Computed values

Ba2TiVS6 in P-3m1, -1% biaxial strain in the (0001) plane
functional: PBE
lattice constant a: 6.719 Å
lattice constant c: 5.681 Å
density: 4.230 g/cm³
mean distance to the nearest neighbour: 2.581 Å
shortest distance from Ba to its first shell of neighbours: 3.360 Å
longest distance from Ba to its first shell of neighbours: 3.497 Å

hcp Cu, at 6 GPa
functional: r2SCAN
calculated band gap: 0.00 eV
measured: Cu (Fm-3m) at ambient pressure: band gap 0 eV (a metal, no gap)

GeInSbTe4 in R3m, on the lattice of GeBiSbTe4
functional: r2SCAN
calculated band gap: 0.00 eV

LaNiIn₄ in Cmcm, No. 63
functional: PBE
net magnetic moment: 0.00 μB/atom

Cd2HfSnO6 in R3
functional: PBE
volume: 13.0 Å³/atom

InGaO₃ II, -1.5% biaxial strain in the (11-20) plane
functional: GLLB-SC
calculated band gap: 3.93 eV
measured: unstrained InGaO3 (β-Ga2O3 type, C2/m): band gap 3.3 eV (approximate)

CdHgSbF in P-6m2
functional: PBE+D3
density of states within about 0.2 eV of the Fermi level: 0.196 states/eV per atom
mean Fermi velocity: 5.979 10⁵ m/s

Ni₃Zn₃Sn₂ in Pmm2, No. 25
functional: MACE-MPA-0 (machine-learned potential)
lowest optical phonon at the zone centre (negative if imaginary): 43.46 cm⁻¹

TiHf₂NbO₈ in Cmm2, No. 35
functional: PET-OMat-S (machine-learned potential)
lowest optical phonon at the zone centre (negative if imaginary): 95.47 cm⁻¹

LaPd₂Sb₂ in P4/nmm, No. 129, +3.38% shear strain between [110] and [001]
functional: PET-OMAD-S (machine-learned potential)
remark: doubtful: the cells may differ in a second way, such as a distortion that only some of them made, so their differences needn't come from the stated change
energy relative to the unstrained cell: 0.142 meV/atom
shear stress: 0.655 GPa

In₂GaSb₃ in Imm2, No. 44, +3.6% uniaxial strain along [100]
functional: PBEsol
remark: doubtful
energy relative to the unstrained cell: 7.106 meV/atom

MoSSe, sheet
functional: LDA
hole mass (harmonic mean over directions): 0.668 m_e

ordered Sn₀.₅Ge₀.₅O₂ in P3̄m1, No. 164, +2% biaxial strain in the (0001) plane
functional: rVV10
remark: doubtful
lattice constant c: 8.842 Å

Mg3PAs in Pmm2, +3% biaxial strain in the (001) plane, other dimensions held
functional: HSE06@PBE
calculated smallest direct gap: 1.703 eV

alpha-GeSe in Pnma, -3% uniaxial strain along [001]
functional: rev-vdW-DF2
volume: 23.3 Å³/atom
measured: unstrained GeSe (Pnma): volume 22.91 Å³/atom (diffraction)

HgSbSe₂ in R3̄m, No. 166
functional: PBEsol
density of states within about 0.2 eV of the Fermi level: 0.478 states/eV per atom
mean Fermi velocity: 7.384 10⁵ m/s